Computed values

MgSnN2 in I-42d (+2% [100] uniaxial strain, lateral dimensions fixed) was studied in hybrid DFT (HSE06), where its calculated smallest direct gap equals 2.078 eV. Measurements on unstrained MgSnN2 (alloy, Fm-3m) find a band gap of 2.3 eV.
CaFeO4 in I4_1/a was studied in MS-PBEl, where its calculated smallest direct gap equals 1.427 eV.